Computed values

formula  symmetry  system  measured  method  remark  result
Sn₂PbBaO₆  Pmm2  biaxially strained by +2% in the (100) plane  -  GGA-PBE  doubtful  hole eff. mass (directional harmonic avg.) 1.443 m₀; strain energy 7.997 meV/atom
silver ferrite (AgFeO₂)  Cmcm  +3% uniaxial strain parallel to [100]  unstrained AgFeO2 (delafossite, R-3m): density 6.39 g/cm³ (single crystal, Berman balance in toluene)  GGA-PBE  -  lattice parameter a 3.110 angstrom; length of lattice vector b 5.332 angstrom; cell parameter along the c axis 12.41 angstrom; ρ 6.315 g/cc; mean nearest-neighbour distance 2.062 angstrom; smallest first-neighbour distance of oxygen 2.050 angstrom
RuSmSi  P4/nmm  biaxially strained by +1.6% in the (001) plane  unstrained RuSmSi (P4/nmm): a = 4.183, c = 6.686 Å (diffraction)  GGA-PBEsol  -  lattice parameter a 4.271 angstrom; cell parameter along the c axis 6.584 angstrom; ρ 7.729 g/cc; mean nearest-neighbour distance 2.626 angstrom; smallest first-neighbour distance of ruthenium 2.416 angstrom; longest Ru bond length in the first coordination shell 2.416 angstrom
15R-ZnS  R3m  -  -  DFT-LDA  -  energy difference ΔE with respect to the P63mc phase 0.43 meV/atom
ordered SnS₁.₅Se₀.₅  Cm  biaxially strained by +2.4% in the (100) plane  -  HSE06@PBE  -  computed band-gap energy 1.32 eV
Ag₂Mn₆LiF₁₈  P321  -  -  PBE+U  -  net spin moment 1.00 μB/atom
yttrium tantalate (YTaO₄)  P-4m2  -  YTaO4 (phase not stated): optical gap 5.2 eV (luminescence excitation spectrum)  HSE06@PBE  -  computed band-gap energy 4.40 eV
Zr2Pt3Se10  P-3m1  -  -  PBE+D3(BJ)  -  enthalpy of formation -0.76 eV/atom
NbMo₃S₈  P-6m2  -  -  rev-vdW-DF2  -  average volume per atom 18.1 Å3/atom
In2VCS  P-6m2  -  -  BLYP  -  bulk modulus 58 GPa
Bi₂LaO₄Cl  P4/mmm  -  -  GGA-PBEsol  -  C13 30.72 GPa; C33 85.53 GPa; C44 12.14 GPa; VRH Poisson's ratio 0.317; v_L (polycrystal) 3.740 km/s; S-wave velocity of the polycrystalline material 1.938 km/s
HfVMn  Imma  -  -  GGA-PBE  -  longest Hf bond length in the first coordination shell 3.098 angstrom
Co₄Fe₃Mn  Cm  biaxially strained by +1.6% in the (001) plane  -  GGA-PBEsol  doubtful  electronic density of states near the Fermi level (within about 0.2 eV) 0.997 states/eV per atom
AlInSc₃N₅  I4mm  -  -  GGA-PBEsol  -  enthalpy of formation -1.40 eV/atom
AlScIn₂N₄  R3m  -  -  GGA-PBEsol  -  lattice parameter a 3.163 angstrom; cell parameter along the c axis 30.93 angstrom; ρ 6.648 g/cc; mean nearest-neighbour distance 2.210 angstrom; smallest first-neighbour distance of aluminum 2.125 angstrom; longest Al bond length in the first coordination shell 2.146 angstrom
W₂Ta₃C₃Si₂  R3m  -  -  GGA-PBEsol  -  electronic density of states near the Fermi level (within about 0.2 eV) 0.630 states/eV per atom
MoPt2-type Ni₂V  -  biaxially strained by -0.5% in the (100) plane  -  DFT-LDA  -  Fermi-surface average of v_F 3.616 10⁵ m/s; strain energy 0.847 meV/atom; average in-plane normal stress (+ tensile, − compressive) -2.321 GPa
CuPt-ordered InAs₀.₅Sb₀.₅  -  -  -  GGA-PBEsol  -  enthalpy of formation -0.11 eV/atom
ordered Zr₀.₂₅Ti₀.₇₅O₂  Pm  -  -  HSE  -  computed E_g (direct) 4.612 eV
monoclinic GaInO₃  C2/m  biaxially strained by +1.5% in the (001) plane  -  GGA-PBEsol  doubtful  hole eff. mass (directional harmonic avg.) 1.886 m₀
CrHfEuKO₆  F-43m  -  -  PET-OMat-S (machine-learned potential)  -  average volume per atom 12.6 Å3/atom
Fe₁₆Nb₆Si₇  Fm-3m  -  -  GGA-PBE  -  average volume per atom 12.2 Å3/atom
Zn₅La  P6/mmm  -  formation enthalpy -188 kJ/mol (give or take 0.039, at 298 K, by solution calorimetry in tin)  PET-OMat-S (machine-learned potential)  -  enthalpy of formation -0.32 eV/atom
Pd₂SrAs₂  P4/nmm  -  -  GGA-PBE  doubtful: it includes the strain energy of another functional's geometry  enthalpy of formation -0.74 eV/atom
Al₂GaNAs₂  P3m1  -  -  GGA-PBE  -  enthalpy of formation -0.35 eV/atom
BiSbTe₃  -  2D sheet  -  PBE+rVV10L  -  E_vac − E_CBM 4.48 eV
ThAsTe  P4/nmm  -  -  PET-OMat-S (machine-learned potential)  -  bulk modulus 71 GPa
B₃P₂As  Imm2  -  -  GGA-PBEsol  -  average volume per atom 12.2 Å3/atom
GaIn₃Se₃S  -  2D sheet, biaxially strained in plane by +0.75%  -  GGA-PBE  -  CBM effective mass 0.19 m₀
Co₅O₈  F-43m  -  -  optB88-vdW  doubtful  electronic density of states near the Fermi level (within about 0.4 eV) 0.673 states/eV per atom; spin polarisation of the electronic states near the Fermi level -49.39 %
Hg₃Cu  Fm-3m  -  -  DFT-LDA  -  computed band-gap energy 0.00 eV
ordered Ge₀.₂₅Si₀.₇₅  P-4m2  -  -  MACE-MPA-0 (machine-learned potential)  -  C44 59.31 GPa